Simulation summary

SbAs3S6 (P-1); at 0 K, the Pockels tensor; maximum r_ij^S 0.00 pm/V; n³r^S/ε in the optimum orientation (ε ∥ applied field) 0.00 pm/V; max. n³r^S 0.00 pm/V
Ca6N3H2I (P-3m1); DD-r²SCANH with spin-orbit coupling; DD-r²SCANH E_g(min. direct) − E_g(fundamental) 0.58 eV
BaCaNi₄P₄ (No. 123); r²SCAN; formation energy -0.90 eV/atom
PbZn₁₉Sn₂S₁₉ (No. 156), wavelength: 555, thickness: 200; r²SCAN, for the best-conducting or the mean polarisation (remark: above a zero of ε1 at 0.84 eV that is too damped to count); energy ħω_pl of the lowest plasma resonance (highest-conductivity or mean polarisation) 16.85 eV
Cs₂AgCuO₂ (No. 12); DD-r²SCANH with spin-orbit coupling; calculated bandgap energy 3.26 eV
NaSbS2 (R-3m); optB86b-vdW; calculated bandgap energy 1.01 eV [lab value: NaSbS2 (monoclinic, C2/c): band gap = 1.73 eV (powder, 300 K, UV-Vis diffuse reflectance)]
GaSbO₄ (No. 18); r²SCAN; mean atomic volume 10.6 Å3/atom
TiPN3 (Pmc21); DD-r²SCANH; calculated bandgap energy 1.95 eV
Sb₂SiPO₈Te(PO₄) (No. 11); r²SCAN+rVV10; volumetric mass density 4.57 g/cm³; formation energy ΔE_cp relative to the most competing phases 64 meV/atom; E_coh 5.02 eV/atom
ThAl₂ (No. 194); r²SCAN; formation energy -0.46 eV/atom [lab value: ThAl2 (P6/mmm): formation enthalpy = -140 kJ/mol, or -0.485 eV/atom (298 K, direct synthesis calorimetry)]
SrRhIO₆ (No. 149); r²SCAN+rVV10; mean atomic volume 13.9 Å3/atom
CaZnSi (No. 194); r²SCAN; r2SCAN electron-phonon resistivity at room temperature in the lowest-resistivity direction 67.25 μΩ cm; ratio of the largest to the smallest principal resistivity calculated with r2SCAN 1.88; r2SCAN electron-phonon resistivity at 77 K in the Ziman approximation 10.64 μΩ cm; phonon-limited TCR at room temperature 0.37 % per K; r2SCAN Drude scattering time τ at room temperature 27.3 fs; plasma energy ħω_p (r2SCAN) 1.50 eV
KCuZrS₃ (No. 63); r²SCAN+rVV10; ε_s 31.6
Zn3V2O8 (P4332); a learned potential, quasi-harmonic to first order, on a structure that the potential relaxed and DFT didn't; axial thermal expansivity (1/c)(dc/dT) at room temperature from an ML potential 8.6 ppm/°C [lab value: Zn3V2O8 (Cmce): linear thermal expansion coefficient = 13.2 10⁻⁶/K (along c, 299 to 873 K, mean coefficient)]
Ga₅Te₆Cl₃ (No. 6); r²SCAN+rVV10; m*_DOS,e 1.05 mₑ; minimum directional electron effective mass 0.19 mₑ; m*_e along the heaviest axis 5.70 mₑ; splitting between the lowest and next conduction bands at the conduction band minimum 0.19 eV; valence-band DOS effective mass 2.87 mₑ; m_h* along the lightest direction 0.26 mₑ
ScGa₃N₄ (No. 156); r²SCAN; calculated smallest direct band-gap energy E_g,dir 2.53 eV